DFT results

GGA-PBEsol predicts that Mo3Sn [P63/mmc] has a calculated energy band gap of 0.00 eV.
GGA-PBEsol predicts that HfWO<sub>5</sub> [Pm, #6] (-1.5% biaxial strain in the (100) plane) has a lattice parameter a of 3.896 angstrom, a lattice parameter b of 3.738 angstrom, a unit cell dimension c of 6.458 angstrom, a mass density of 7.883 g/cm^3, a mean distance to the closest neighbouring atom of 1.886 angstrom and a minimum first-shell coordination distance d<sub>min</sub> of W of 1.791 angstrom.
MACE-MPA-0 (machine-learned potential) gives HfTi<sub>3</sub>VN<sub>5</sub> [Cm, #8] (-1% biaxial strain in the (100) plane) a mean atomic volume of 9.7 A^3/atom.
WC predicts that NiTi<sub>2</sub> [Fm-3m, #225] (remark: doubtful) has a ⟨v<sub>F</sub>⟩ of 2.033 10⁵ m/s.
GGA-PBEsol gives CsSn2AsBr2 [P-6m2] a C<sub>44</sub> of 19.25 GPa, a ν<sub>VRH</sub> of 0.322, a longitudinal acoustic velocity (polycrystalline average) of 3.008 km/s, a v<sub>t</sub> (polycrystal) of 1.540 km/s and a Debye temperature from elastic constants of 161.3 K.
Stillinger-Weber (force field) predicts that CdHg<sub>3</sub>STe<sub>3</sub> [Pmm2, #25] has a B<sub>0</sub> of 48 GPa.
SevenNet-l3i5 (machine-learned potential) predicts that tetragonal La<sub>2</sub>CoO<sub>4</sub> [I4/mmm, #139] has a mean atomic volume of 13.9 A^3/atom. As measured, La2CoO4 (Cmce) has a volume of 13.50 Å³/atom (diffraction).
GGA-PBEsol predicts that MgCdZnS<sub>3</sub> [P3m1, #156] (+2.4% biaxial strain in the (0001) plane) has a calculated energy band gap of 1.44 eV.
r²SCAN predicts that SrPbHf2O6 [P4/mmm] (remark: doubtful) has a m<sub>e</sub>* of 0.82 m_e.
GGA-PBEsol gives Fe<sub>3</sub>Sn [Fm-3m, #225] an E<sub>f</sub> of 0.06 eV per atom.
rev-vdW-DF2 predicts that MgCuO2 [P4mm] (lattice fixed to that of MgSnO2) (remark: doubtful) has a N(E) within ~0.4 eV of E<sub>F</sub> of 0.335 states/eV per atom.
DFT-LDA predicts that A15-type V<sub>3</sub>Ge (-3% biaxial strain in the (001) plane) has a mass density of 7.584 g/cm^3, a mean distance to the closest neighbouring atom of 2.313 angstrom, a minimum first-shell coordination distance d<sub>min</sub> of Ge of 2.557 angstrom, a d<sub>max</sub> from Ge to its first coordination shell of 2.638 angstrom and a strain component in the direction normal to (001) of 3.359 %.
GGA-PBE predicts that CsCuBr<sub>3</sub> [P6<sub>3</sub>/mmc, #194] has an E<sub>f</sub> of -0.99 eV per atom.
DFT-LDA predicts that MoTaTe4 [P-6m2] has an E<sub>f</sub> of -0.31 eV per atom.
GGA-PBEsol gives MnVC2 [P-6m2] (-3% uniaxial strain along [0001]) a N(E) within ~0.2 eV of E<sub>F</sub> of 0.457 states/eV per atom, a ⟨v<sub>F</sub>⟩ of 2.338 10⁵ m/s, a strain energy E<sub>s</sub> of 16.77 meV atom⁻¹ and a uniaxial normal stress (compression negative) of -21.39 GPa.
MS2 predicts that ZrTiNb<sub>2</sub>N<sub>4</sub> [R3m, #160] (-1% biaxial strain in the (0001) plane) has a N(E) within ~0.2 eV of E<sub>F</sub> of 0.406 states/eV per atom.
GGA-PBEsol gives MgMnSeTe [Pmm2, #25] (remark: not the ground state) a B<sub>0</sub> of 46 GPa.
r²SCAN gives NbW<sub>2</sub>MoSi<sub>8</sub> [Cmmm, #65] (remark: doubtful: the average over energy may be far from the value at the Fermi level itself, and can even change the other way) a N(E) within ~0.4 eV of E<sub>F</sub> of 0.223 states/eV per atom.
r2SCAN+D3(BJ) predicts that Al<sub>2</sub>NAs [P3m1, #156] has an E<sub>f</sub> of -0.48 eV per atom.
DFT-LDA gives WReSe4 [P-6m2] a N(E) within ~0.2 eV of E<sub>F</sub> of 0.557 states/eV per atom.
r2SCAN+D3(BJ) gives TaWMo2S8 [Imm2] a d<sub>max</sub> from Ta to its first coordination shell of 2.449 angstrom.
GGA-PBEsol gives LuPO<sub>4</sub> [P6<sub>4</sub>22, #181] a mean atomic volume of 13.6 A^3/atom. As measured, LuPO4 (I41/amd) has a volume of 11.45 Å³/atom (diffraction).
GGA-PBEsol predicts that NiAg<sub>3</sub>Al<sub>3</sub> [Cm, #8] has a mass density of 7.389 g/cm^3, a mean distance to the closest neighbouring atom of 2.552 angstrom, a lattice parameter a of 10.47 angstrom, a lattice parameter b of 2.949 angstrom, a unit cell dimension c of 6.861 angstrom and a conventional-cell β of 100.5 deg.
GGA-PBEsol gives SnHf<sub>3</sub>O<sub>8</sub> [P3m1, #156] (-3% biaxial strain in the (10-10) plane) a m<sub>e</sub>* of 1.11 m_e.